Calculated properties

| compound | symmetry | case | observed | method | remark | result |
|---|---|---|---|---|---|---|
| In2Se | P-3m1 | - | - | DFT (PBEsol) | - | lowest optical phonon at the zone centre (negative if imaginary) 84.61 cm⁻¹ |
| TaRh | P4/mmm | - | - | PET-OMAD-S (machine-learned potential) | - | elastic constant C44 95.72 GPa; Poisson's ratio (Hill average) 0.345; longitudinal speed of sound in a polycrystal 4.728 km/s; transverse speed of sound in a polycrystal 2.299 km/s; elastic Debye temperature 309.3 K |
| La₃AlO (lanthanum aluminum oxide) | Pm-3m | shear strain of +1.12% between the [110] and [001] directions | - | r2SCAN meta-GGA | without LO-TO splitting | highest zone-center phonon 352 cm-1 |
| Al₃GaBAs₅ | R3m | - | - | evGW@r2SCAN | - | calculated smallest direct gap 1.249 eV |
| elemental manganese | R-3m | at a pressure of 15 GPa | - | r2SCAN meta-GGA | - | density of states within about 0.2 eV of the Fermi level 1.234 states/eV per atom; mean Fermi velocity 3.123 10⁵ m/s |
| Ru₅Al intermetallic | P-6m2 | - | - | MACE-MPA-0 (machine-learned potential) | - | formation energy -0.11 eV/atom |
| TiCd₂ intermetallic | P4/nmm | at the lattice parameters of TiAg₂ | - | DFT (PBEsol) | - | resistivity from phonons at 300 K (in the basal plane) 26.69 μΩ cm; resistivity from phonons at 300 K (along c) 37.19 μΩ cm; electron-phonon coupling constant λ 0.785; electrons' mean free path at 300 K 7.259 nm |
| CdRuNiPb intermetallic | F-43m | - | - | SevenNet-0 (machine-learned potential) | - | formation energy 0.25 eV/atom |
| WRu₂Ni intermetallic | P4/mmm | +2% axial strain along [001] at fixed cross-section | - | r2SCAN+rVV10 | - | density of states within about 0.2 eV of the Fermi level 0.541 states/eV per atom; mean Fermi velocity 4.881 10⁵ m/s; energy relative to the unstrained cell 7.227 meV/atom; uniaxial stress, positive in tension 8.580 GPa |
| SrPbSe₂ (strontium lead selenide) | R-3m | - | - | PET-MAD-S 1.6 (machine-learned potential) | - | lowest optical phonon at the zone centre (negative if imaginary) 50.25 cm⁻¹; mean lattice thermal conductivity at 300 K 1.597 W/(m K); lattice thermal conductivity across the c axis at 300 K 1.549 W/(m K); lattice thermal conductivity along the c axis at 300 K 1.695 W/(m K); mean lattice thermal conductivity at 300 K with a single isotope of each element 1.605 W/(m K) |
| tolovkite (IrSbS) | P2₁3 | - | - | PBE0 | - | calculated smallest direct gap 3.167 eV |
| Be5Se2Te3 | I-4m2 | at 6 GPa | - | PET-OMat-S (machine-learned potential) | - | volume 18.9 Å³/atom |
| cubic spinel cadmium indium oxide | - | under biaxial strain of +1.2% in the (111) plane | unstrained CdIn2O4 (Fd-3m): volume 13.75 Å³/atom (diffraction) | DFT (PBEsol) | - | volume 14.0 Å³/atom |
| La4S2TeSeH4 | C2/m | +1.5% biaxial strain in the (010) plane | - | r2SCAN meta-GGA | - | lowest optical phonon at the zone centre (negative if imaginary) 78.71 cm⁻¹; mean electronic relative permittivity 7.242; long-wavelength refractive index (mean over directions) 2.691 |
| molybdic oxide | P6₃ | under biaxial strain of +1.2% in the (10-10) plane | unstrained MoO3 (Pnma): volume 12.69 Å³/atom (diffraction) | r2SCAN+SOC | - | volume 12.4 Å³/atom |
| Ag2B2SeTe3 | C2 | +3% biaxial strain in the (001) plane | - | r2SCAN meta-GGA | - | longest distance from B to its first shell of neighbours 2.339 Å; strain normal to the (001) plane -3.279 % |